{"compound": "zinc-blende GaN", "space_group": "F-43m", "system": "(110) surface, 11.0 Å film", "experiment": "GaN (P63mc): ionisation energy = 7.5 eV (p-type; sum of electron affinity and band gap)", "method": "PBEsol+D3(BJ)", "ionization energy [eV]": 5.64}
{"compound": "CsKS(110)", "space_group": "F-43m", "system": "5.5 Å film", "method": "DFT (PBEsol)", "ionization energy [eV]": 3.08}
{"compound": "AlN2Sc(110)", "space_group": "P4/mmm", "system": "6.5 Å film", "method": "DFT (PBEsol)", "ionization energy [eV]": 3.69}
{"compound": "orthorhombic GeS", "space_group": "Pnma", "system": "2D slab, 4 layers", "experiment": "GeS (orthorhombic (GeS-type, Pnma)): ionisation energy = 5.7 eV (photoemission)", "method": "DFT-LDA", "ionization energy [eV]": 4.84}